Li2C6H2O4·2H2O (C2/m): calculated and measured properties

### Volume
| source | value | notes |
|---|---|---|
| expt. | 9.11 Å³/atom | 293 K, diffraction |
| expt. | 9.07 Å³/atom | 273 K, diffraction |
| r2SCAN | 8.97 Å³/atom | calculated |
| r2SCAN+rVV10 | 8.72 Å³/atom | calculated |